Calculated properties

NaAlPH [P63mc], at 7.5 GPa / DFT (r2SCAN) / lattice constant a: 3.762 Å / lattice constant c: 9.813 Å / density: 2.263 g/cm³ / mean distance to the nearest neighbour: 1.958 Å / shortest distance from P to its first shell of neighbours: 2.307 Å / longest distance from P to its first shell of neighbours: 2.307 Å
Zr2S [P63/mmc], -1.5% uniaxial strain along [0001] / r2SCAN+SOC / volume: 20.3 Å³/atom
alpha-Bi2SeO5 [Aem2], -0.8% uniaxial strain parallel to [001] / HSE06+D3(BJ) / computed smallest direct gap: 4.104 eV
MgZnSi2As4 [I-4] / PET-OMat-S (machine-learned potential) / shear modulus (Hill average): 34.85 GPa / Young's modulus (Hill average): 88.06 GPa / elastic constant C11: 95.70 GPa / elastic constant C12: 43.50 GPa / elastic constant C13: 47.71 GPa / elastic constant C33: 88.72 GPa
RbK4AuBi2 [R-3m] / MS1 / hole mass (harmonic mean over directions): 0.644 m_e
Au3Ag2 [C2/m], at 8 GPa / EAM (force field) / volume: 16.0 Å³/atom
TiPtSi [F-43m], at 3 GPa / MACE-MPA-0 (machine-learned potential) / volume: 16.9 Å³/atom
Ba4SrAu2S2O6 [C2/m] / hybrid DFT (HSE06) (remark: doubtful: it includes the strain energy of another functional's geometry) / energy of mixing from Ba4SrAu2O8 and Ba4SrAu2S8 in the I4/mmm structure: 64.28 meV/atom
InAlPAs [R3m], (0001) in-plane biaxial strain of -0.5% / PBEsol+D3 / computed smallest direct gap: 1.151 eV
cubic BaFeO3, at 6 GPa / WC / volume: 11.5 Å³/atom; vs measured: BaFeO3 (R3m) at ambient pressure: volume 13.08 Å³/atom (293 K, diffraction)
NiCu2Sn4 [C2/m], -1% uniaxial strain parallel to [001] / hybrid DFT (HSE06) / computed band gap: 0.00 eV
GaSbTeO6 [P312] / MACE-MPA-0 (machine-learned potential) / shear modulus (Hill average): 27.55 GPa / Young's modulus (Hill average): 72.54 GPa / elastic constant C11: 183.9 GPa / elastic constant C12: 97.52 GPa / elastic constant C13: 31.10 GPa / elastic constant C33: 53.04 GPa
Cu2HgSnSeTe3 [Cm] / MACE-MPA-0 (machine-learned potential) / shear modulus (Hill average): 15.57 GPa / Young's modulus (Hill average): 41.61 GPa / Poisson's ratio (Hill average): 0.336 / longitudinal speed of sound in a polycrystal: 3.161 km/s / transverse speed of sound in a polycrystal: 1.570 km/s / elastic Debye temperature: 169.1 K
Ga5Al2P3Sb4 [R3m], at 6 GPa / DFT (r2SCAN) / lattice constant a: 4.031 Å / lattice constant c: 69.34 Å / density: 5.015 g/cm³ / mean distance to the nearest neighbour: 2.422 Å / shortest distance from Al to its first shell of neighbours: 2.317 Å / longest distance from Al to its first shell of neighbours: 2.537 Å
CdAlAsS [R3m] / MACE-MPA-0+D3(BJ) (machine-learned potential) / energy of formation: -0.57 eV/atom
AgZnVSO3 [P1] / DFT-PBEsol / static permittivity: 9.7
MoRuAu [Fmm2] / PBEsol+DMFT / largest lasting moment of a d shell in the paramagnet: 0.235 μB / largest instantaneous moment of a d shell: 1.793 μB / mass enhancement of the quasiparticles: 1.262
LaGaSe2 [Pmn21] / DFT (r2SCAN) (remark: without LO-TO splitting) / top optical phonon: 235 cm-1
ZrSnPt3Se10 [P3m1] / GFN1-xTB (tight binding) (remark: doubtful: it relaxed to a cell whose proportions differ from the given one's by over 8%) / density of states within about 0.4 eV of the Fermi level: 0.532 states/eV per atom
MgB [R-3m] / DFT (r2SCAN) / density of states within about 0.2 eV of the Fermi level: 0.214 states/eV per atom / mean Fermi velocity: 7.324 10⁵ m/s / Drude plasma energy (mean over directions): 5.782 eV / Drude plasma energy (in the basal plane): 6.210 eV / Drude plasma energy (along c): 4.812 eV / resistivity times mean free path, ρλ (mean over directions): 13.43 10⁻¹⁶ Ω m²
RbKNa2S2 [P4mm] / DSH / computed band gap: 4.71 eV
Hg3ZnS2Te2 [Pmm2] / DFT (LDA) / lowest optical phonon at the zone centre (negative if imaginary): 11.58 cm⁻¹
SrCa2O3 [P-3m1] / v2-sregTM / mean electron mass: 0.54 m_e
FrKF2 [R-3m] / PET-MAD-S 1.6 (machine-learned potential) / bulk modulus: 27 GPa
orthorhombic copper monotelluride / r2SCAN+D3(BJ) (remark: without LO-TO splitting) / top optical phonon: 211 cm-1
Ta2W3Mo2 [R-3m] / DFT-PBEsol / volume: 16.0 Å³/atom
YPd [Cmcm], -2.4% uniaxial strain parallel to [010] / DFT-PBEsol / lowest optical phonon at the zone centre (negative if imaginary): 94.67 cm⁻¹
HfTaGa [Ima2] / DFT-PBEsol / density of states within about 0.2 eV of the Fermi level: 0.409 states/eV per atom / shear modulus (Hill average): 103.0 GPa / Young's modulus (Hill average): 255.7 GPa / Drude plasma energy (mean over directions): 3.119 eV / resistivity times mean free path, ρλ (mean over directions): 21.10 10⁻¹⁶ Ω m² / Poisson's ratio (Hill average): 0.241
SrTiPd2Al [I-4m2], with the lattice vectors of SrScPd2Al / DFT-PBEsol / resistivity times mean free path, ρλ (along c): 31.64 10⁻¹⁶ Ω m²
BeZn3S2Se2 [R3m] / DFT-PBEsol / bulk modulus: 75 GPa
RuCo2Ag [P3m1], at 6 GPa / DFT (r2SCAN) / lowest optical phonon at the zone centre (negative if imaginary): 68.62 cm⁻¹
TaTiCo4Al4 [Cmmm] / DFT (r2SCAN) / density: 7.090 g/cm³ / mean distance to the nearest neighbour: 2.515 Å / lattice constant a: 4.024 Å / lattice constant b: 16.56 Å / lattice constant c: 4.025 Å / mean distance from Ti to its 12 nearest neighbours: 2.841 Å